{"formula": "ordered Sn0.5Ge0.5Se", "sg": "R-3m, rhombohedral", "case": "+2.4% isotropic strain within the (0001) plane", "xc": "LDA", "volume [Å^3/atom]": 23.9}
{"formula": "MgCu2SnTe4", "sg": "I-4", "case": "-1.5% uniaxial strain along [001]", "xc": "PBEsol", "E_strained − E_unstrained [meV atom⁻¹]": 0.659, "uniaxial stress (tension positive) [GPa]": -0.455}
{"formula": "C3 Si1", "sg": "P-4m2, tetragonal", "case": "+4.5% (001) biaxial strain, out-of-plane dimension fixed", "xc": "LDA", "E_strained − E_unstrained [meV atom⁻¹]": 63.12, "mean in-plane stress σ∥ (positive = tensile) [GPa]": 25.88}
{"formula": "Ag1 Li1 O1", "sg": "P4/mmm, tetragonal", "xc": "r2SCAN", "calculated energy gap [eV]": 0.00}
{"formula": "InSb (indium(III) antimonide)", "sg": "P4/mmm, tetragonal", "case": "pressure: 0.5 GPa", "observed": "InSb (zinc blende, F-43m) at ambient pressure: highest zone-centre phonon 180 cm⁻¹ (Raman spectroscopy)", "xc": "PET-MAD-S 1.6 (machine-learned potential)", "remark": "without LO-TO splitting", "highest Γ-point phonon frequency [1/cm]": 127}
{"formula": "Br2 Li4 Se2 Sr1", "sg": "P4/mmm, tetragonal", "xc": "PET-OMAD-S (machine-learned potential)", "polycrystalline shear modulus in the Voigt-Reuss-Hill approximation [GPa]": 8.23, "Hill-averaged Young's modulus [GPa]": 22.29, "c11 [GPa]": 43.31, "c12 [GPa]": 17.20, "c13 [GPa]": 17.10, "c33 [GPa]": 39.41}
{"formula": "NaLiS2", "sg": "P3m1", "case": "-1.5% biaxial strain in the (0001) plane", "xc": "PBEsol", "volume [Å^3/atom]": 18.5}
{"formula": "Zn5SSe4", "sg": "R3m", "case": "-0.5% biaxial strain in the (0001) plane", "xc": "WC", "harmonic mean of the directional hole effective masses [m_e]": 0.269, "E_strained − E_unstrained [meV atom⁻¹]": 0.392, "mean in-plane stress σ∥ (positive = tensile) [GPa]": -0.646}